DFT results

La3VO6 [Cmc21] by r²SCAN+U (remark: without scattering by spins) → BTE-calculated LTC along the a axis at 300 K using r2SCAN+U 2.54 W/(m K), r2SCAN+U phonon thermal conductivity in the b direction at 300 K from the Boltzmann transport equation 2.13 W/(m K), phonon thermal conductivity in the c direction at 300 K from the BTE with r2SCAN+U force constants 3.36 W/(m K), r2SCAN+U Boltzmann-transport lattice thermal conductivity κ_l along the highest-κ direction at 300 K 3.36 W/(m K), average lattice thermal conductivity of the isotopically pure crystal at 300 K (BTE, r2SCAN+U) 2.68 W/(m K)
NaFePtO4 [Pmc21] by r²SCAN+U (remark: without scattering by spins) → BTE-calculated LTC along the a axis at 300 K using r2SCAN+U 23.45 W/(m K), r2SCAN+U phonon thermal conductivity in the b direction at 300 K from the Boltzmann transport equation 6.90 W/(m K), phonon thermal conductivity in the c direction at 300 K from the BTE with r2SCAN+U force constants 5.97 W/(m K), r2SCAN+U Boltzmann-transport lattice thermal conductivity κ_l along the highest-κ direction at 300 K 23.45 W/(m K), average lattice thermal conductivity of the isotopically pure crystal at 300 K (BTE, r2SCAN+U) 12.16 W/(m K)
AlMoO3 [P21/m] by r²SCAN+U (remark: without scattering by spins) → BTE-calculated LTC along the a axis at 300 K using r2SCAN+U 26.53 W/(m K), r2SCAN+U phonon thermal conductivity in the b direction at 300 K from the Boltzmann transport equation 44.33 W/(m K), phonon thermal conductivity in the c direction at 300 K from the BTE with r2SCAN+U force constants 16.71 W/(m K), r2SCAN+U Boltzmann-transport lattice thermal conductivity κ_l along the highest-κ direction at 300 K 44.33 W/(m K), average lattice thermal conductivity of the isotopically pure crystal at 300 K (BTE, r2SCAN+U) 30.72 W/(m K)
copper aluminate (CuAl2O4) [I41/amd] by r²SCAN+U (remark: without scattering by spins) → BTE-calculated LTC along the a axis at 300 K using r2SCAN+U 5.99 W/(m K), r2SCAN+U phonon thermal conductivity in the b direction at 300 K from the Boltzmann transport equation 5.99 W/(m K), phonon thermal conductivity in the c direction at 300 K from the BTE with r2SCAN+U force constants 6.78 W/(m K), r2SCAN+U Boltzmann-transport lattice thermal conductivity κ_l along the highest-κ direction at 300 K 6.78 W/(m K), average lattice thermal conductivity of the isotopically pure crystal at 300 K (BTE, r2SCAN+U) 6.27 W/(m K)
nickel gallate (NiGa2O4) [Imma] by r²SCAN+U (remark: without scattering by spins) → BTE-calculated LTC along the a axis at 300 K using r2SCAN+U 35.77 W/(m K), r2SCAN+U phonon thermal conductivity in the b direction at 300 K from the Boltzmann transport equation 35.39 W/(m K), phonon thermal conductivity in the c direction at 300 K from the BTE with r2SCAN+U force constants 36.80 W/(m K), r2SCAN+U Boltzmann-transport lattice thermal conductivity κ_l along the highest-κ direction at 300 K 36.80 W/(m K), average lattice thermal conductivity of the isotopically pure crystal at 300 K (BTE, r2SCAN+U) 36.56 W/(m K) [observed: NiGa2O4 (alloy, Fd-3m): thermal conductivity 9 W/(m K) (film, 50 nm, 295 K, time-domain thermoreflectance), thermal conductivity 4 W/(m K) (film, 40 nm, 295 K, time-domain thermoreflectance)]
NaTi2BrCl8 [P21] by r²SCAN+U+rVV10 → BTE-calculated LTC along the a axis at 300 K using r2SCAN+U 0.47 W/(m K), r2SCAN+U phonon thermal conductivity in the b direction at 300 K from the Boltzmann transport equation 0.67 W/(m K), phonon thermal conductivity in the c direction at 300 K from the BTE with r2SCAN+U force constants 0.42 W/(m K), four-phonon scattering fraction for heat-carrying modes at 300 K from the Boltzmann transport equation with r2SCAN+U 22.0 %, MFP above which phonons contribute half of κ_L at 300 K from the Boltzmann transport equation with r²SCAN+U 5.4 nm, average lattice thermal conductivity of the isotopically pure crystal at 300 K (BTE, r2SCAN+U) 0.53 W/(m K)
La5V2O12 [C2] by r²SCAN+U (remark: without scattering by spins) → BTE-calculated LTC along the a axis at 300 K using r2SCAN+U 2.50 W/(m K), r2SCAN+U phonon thermal conductivity in the b direction at 300 K from the Boltzmann transport equation 2.39 W/(m K), phonon thermal conductivity in the c direction at 300 K from the BTE with r2SCAN+U force constants 2.01 W/(m K), r2SCAN+U Boltzmann-transport lattice thermal conductivity κ_l along the highest-κ direction at 300 K 2.65 W/(m K), average lattice thermal conductivity of the isotopically pure crystal at 300 K (BTE, r2SCAN+U) 2.34 W/(m K)
K3MoO4 [P-1] by r²SCAN+U (remark: without scattering by spins) → BTE-calculated LTC along the a axis at 300 K using r2SCAN+U 1.66 W/(m K), r2SCAN+U phonon thermal conductivity in the b direction at 300 K from the Boltzmann transport equation 1.46 W/(m K), phonon thermal conductivity in the c direction at 300 K from the BTE with r2SCAN+U force constants 1.17 W/(m K), r2SCAN+U Boltzmann-transport lattice thermal conductivity κ_l along the highest-κ direction at 300 K 1.86 W/(m K), average lattice thermal conductivity of the isotopically pure crystal at 300 K (BTE, r2SCAN+U) 1.48 W/(m K)
Pb2MoO4 [P21/c] by r²SCAN+U (remark: without scattering by spins) → BTE-calculated LTC along the a axis at 300 K using r2SCAN+U 7.45 W/(m K), r2SCAN+U phonon thermal conductivity in the b direction at 300 K from the Boltzmann transport equation 1.43 W/(m K), phonon thermal conductivity in the c direction at 300 K from the BTE with r2SCAN+U force constants 1.81 W/(m K), r2SCAN+U Boltzmann-transport lattice thermal conductivity κ_l along the highest-κ direction at 300 K 7.46 W/(m K), average lattice thermal conductivity of the isotopically pure crystal at 300 K (BTE, r2SCAN+U) 3.58 W/(m K)
Mg3VO4 [R-3m] by r²SCAN+U (remark: without scattering by spins) → BTE-calculated LTC along the a axis at 300 K using r2SCAN+U 32.60 W/(m K), r2SCAN+U phonon thermal conductivity in the b direction at 300 K from the Boltzmann transport equation 32.60 W/(m K), phonon thermal conductivity in the c direction at 300 K from the BTE with r2SCAN+U force constants 21.30 W/(m K), r2SCAN+U Boltzmann-transport lattice thermal conductivity κ_l along the highest-κ direction at 300 K 32.60 W/(m K), average lattice thermal conductivity of the isotopically pure crystal at 300 K (BTE, r2SCAN+U) 31.25 W/(m K)
Lu2MoO6 [C2/c] by r²SCAN+U → BTE-calculated LTC along the a axis at 300 K using r2SCAN+U 2.53 W/(m K), r2SCAN+U phonon thermal conductivity in the b direction at 300 K from the Boltzmann transport equation 2.28 W/(m K), phonon thermal conductivity in the c direction at 300 K from the BTE with r2SCAN+U force constants 3.16 W/(m K), r2SCAN+U Boltzmann-transport lattice thermal conductivity κ_l along the highest-κ direction at 300 K 3.38 W/(m K), MFP above which phonons contribute half of κ_L at 300 K from the Boltzmann transport equation with r²SCAN+U 21.9 nm, average lattice thermal conductivity of the isotopically pure crystal at 300 K (BTE, r2SCAN+U) 2.72 W/(m K)
SrW2O6 [C2/m] by r²SCAN+U (remark: without scattering by spins) → BTE-calculated LTC along the a axis at 300 K using r2SCAN+U 5.19 W/(m K), r2SCAN+U phonon thermal conductivity in the b direction at 300 K from the Boltzmann transport equation 5.80 W/(m K), phonon thermal conductivity in the c direction at 300 K from the BTE with r2SCAN+U force constants 3.06 W/(m K), r2SCAN+U Boltzmann-transport lattice thermal conductivity κ_l along the highest-κ direction at 300 K 5.80 W/(m K), average lattice thermal conductivity of the isotopically pure crystal at 300 K (BTE, r2SCAN+U) 4.71 W/(m K)
Mg2VO3 [P-3m1] by r²SCAN+U (remark: without scattering by spins) → BTE-calculated LTC along the a axis at 300 K using r2SCAN+U 34.09 W/(m K), r2SCAN+U phonon thermal conductivity in the b direction at 300 K from the Boltzmann transport equation 34.09 W/(m K), phonon thermal conductivity in the c direction at 300 K from the BTE with r2SCAN+U force constants 24.99 W/(m K), r2SCAN+U Boltzmann-transport lattice thermal conductivity κ_l along the highest-κ direction at 300 K 34.09 W/(m K), average lattice thermal conductivity of the isotopically pure crystal at 300 K (BTE, r2SCAN+U) 33.40 W/(m K)
Mg7NiO8 [P4/mmm] by r²SCAN+U (remark: without scattering by spins) → BTE-calculated LTC along the a axis at 300 K using r2SCAN+U 35.50 W/(m K), r2SCAN+U phonon thermal conductivity in the b direction at 300 K from the Boltzmann transport equation 35.50 W/(m K), phonon thermal conductivity in the c direction at 300 K from the BTE with r2SCAN+U force constants 33.93 W/(m K), r2SCAN+U Boltzmann-transport lattice thermal conductivity κ_l along the highest-κ direction at 300 K 35.50 W/(m K), average lattice thermal conductivity of the isotopically pure crystal at 300 K (BTE, r2SCAN+U) 36.85 W/(m K)
Ti2VO4 [Fdd2] by r²SCAN+U (remark: without scattering by spins) → BTE-calculated LTC along the a axis at 300 K using r2SCAN+U 9.66 W/(m K), r2SCAN+U phonon thermal conductivity in the b direction at 300 K from the Boltzmann transport equation 8.41 W/(m K), phonon thermal conductivity in the c direction at 300 K from the BTE with r2SCAN+U force constants 12.86 W/(m K), r2SCAN+U Boltzmann-transport lattice thermal conductivity κ_l along the highest-κ direction at 300 K 12.86 W/(m K), average lattice thermal conductivity of the isotopically pure crystal at 300 K (BTE, r2SCAN+U) 10.37 W/(m K)
AgCuO2 [P2/m] by r²SCAN+U (remark: without scattering by electrons or spins) → BTE-calculated LTC along the a axis at 300 K using r2SCAN+U 12.13 W/(m K), r2SCAN+U phonon thermal conductivity in the b direction at 300 K from the Boltzmann transport equation 7.39 W/(m K), phonon thermal conductivity in the c direction at 300 K from the BTE with r2SCAN+U force constants 14.39 W/(m K), r2SCAN+U Boltzmann-transport lattice thermal conductivity κ_l along the highest-κ direction at 300 K 20.12 W/(m K), average lattice thermal conductivity of the isotopically pure crystal at 300 K (BTE, r2SCAN+U) 11.85 W/(m K)
silver titanate (Ag2TiO3) [P63] by r²SCAN+U → BTE-calculated LTC along the a axis at 300 K using r2SCAN+U 2.03 W/(m K), r2SCAN+U phonon thermal conductivity in the b direction at 300 K from the Boltzmann transport equation 2.03 W/(m K), phonon thermal conductivity in the c direction at 300 K from the BTE with r2SCAN+U force constants 1.88 W/(m K), r2SCAN+U Boltzmann-transport lattice thermal conductivity κ_l along the highest-κ direction at 300 K 2.03 W/(m K), MFP above which phonons contribute half of κ_L at 300 K from the Boltzmann transport equation with r²SCAN+U 3.6 nm, average lattice thermal conductivity of the isotopically pure crystal at 300 K (BTE, r2SCAN+U) 1.99 W/(m K)
LiCuCl4 [P21/c] by r²SCAN+U+rVV10 → BTE-calculated LTC along the a axis at 300 K using r2SCAN+U 1.75 W/(m K), r2SCAN+U phonon thermal conductivity in the b direction at 300 K from the Boltzmann transport equation 1.93 W/(m K), phonon thermal conductivity in the c direction at 300 K from the BTE with r2SCAN+U force constants 0.83 W/(m K), four-phonon scattering fraction for heat-carrying modes at 300 K from the Boltzmann transport equation with r2SCAN+U 13.8 %, MFP above which phonons contribute half of κ_L at 300 K from the Boltzmann transport equation with r²SCAN+U 7.5 nm, average lattice thermal conductivity of the isotopically pure crystal at 300 K (BTE, r2SCAN+U) 1.44 W/(m K)
Zn2Mo3O8 [P63mc] by r²SCAN+U → BTE-calculated LTC along the a axis at 300 K using r2SCAN+U 11.36 W/(m K), r2SCAN+U phonon thermal conductivity in the b direction at 300 K from the Boltzmann transport equation 11.36 W/(m K), phonon thermal conductivity in the c direction at 300 K from the BTE with r2SCAN+U force constants 7.12 W/(m K), r2SCAN+U Boltzmann-transport lattice thermal conductivity κ_l along the highest-κ direction at 300 K 11.36 W/(m K), MFP above which phonons contribute half of κ_L at 300 K from the Boltzmann transport equation with r²SCAN+U 72.6 nm, average lattice thermal conductivity of the isotopically pure crystal at 300 K (BTE, r2SCAN+U) 10.17 W/(m K)
Mg30NiCrO32 [P4/mmm] by r²SCAN+U (remark: without scattering by spins) → BTE-calculated LTC along the a axis at 300 K using r2SCAN+U 23.54 W/(m K), r2SCAN+U phonon thermal conductivity in the b direction at 300 K from the Boltzmann transport equation 23.54 W/(m K), phonon thermal conductivity in the c direction at 300 K from the BTE with r2SCAN+U force constants 22.21 W/(m K), r2SCAN+U Boltzmann-transport lattice thermal conductivity κ_l along the highest-κ direction at 300 K 23.54 W/(m K), average lattice thermal conductivity of the isotopically pure crystal at 300 K (BTE, r2SCAN+U) 23.80 W/(m K)
molybdenum(III) oxide (Mo2O3) [R-3c] by r²SCAN+U (remark: without scattering by spins) → BTE-calculated LTC along the a axis at 300 K using r2SCAN+U 23.68 W/(m K), r2SCAN+U phonon thermal conductivity in the b direction at 300 K from the Boltzmann transport equation 23.68 W/(m K), phonon thermal conductivity in the c direction at 300 K from the BTE with r2SCAN+U force constants 39.30 W/(m K), r2SCAN+U Boltzmann-transport lattice thermal conductivity κ_l along the highest-κ direction at 300 K 39.30 W/(m K), average lattice thermal conductivity of the isotopically pure crystal at 300 K (BTE, r2SCAN+U) 30.20 W/(m K)
LaMoO4 [C2/c] by r²SCAN+U (remark: without scattering by spins) → BTE-calculated LTC along the a axis at 300 K using r2SCAN+U 3.12 W/(m K), r2SCAN+U phonon thermal conductivity in the b direction at 300 K from the Boltzmann transport equation 2.58 W/(m K), phonon thermal conductivity in the c direction at 300 K from the BTE with r2SCAN+U force constants 3.38 W/(m K), r2SCAN+U Boltzmann-transport lattice thermal conductivity κ_l along the highest-κ direction at 300 K 3.48 W/(m K), average lattice thermal conductivity of the isotopically pure crystal at 300 K (BTE, r2SCAN+U) 3.07 W/(m K)
WMoO4 [P-421m] by r²SCAN+U (remark: without scattering by spins) → BTE-calculated LTC along the a axis at 300 K using r2SCAN+U 31.00 W/(m K), r2SCAN+U phonon thermal conductivity in the b direction at 300 K from the Boltzmann transport equation 31.00 W/(m K), phonon thermal conductivity in the c direction at 300 K from the BTE with r2SCAN+U force constants 30.08 W/(m K), r2SCAN+U Boltzmann-transport lattice thermal conductivity κ_l along the highest-κ direction at 300 K 31.00 W/(m K), average lattice thermal conductivity of the isotopically pure crystal at 300 K (BTE, r2SCAN+U) 31.55 W/(m K)
infinite-layer CaCuO2 by r²SCAN+U (remark: without scattering by spins) → BTE-calculated LTC along the a axis at 300 K using r2SCAN+U 11.30 W/(m K), r2SCAN+U phonon thermal conductivity in the b direction at 300 K from the Boltzmann transport equation 11.30 W/(m K), phonon thermal conductivity in the c direction at 300 K from the BTE with r2SCAN+U force constants 7.58 W/(m K), r2SCAN+U Boltzmann-transport lattice thermal conductivity κ_l along the highest-κ direction at 300 K 11.30 W/(m K), average lattice thermal conductivity of the isotopically pure crystal at 300 K (BTE, r2SCAN+U) 10.20 W/(m K)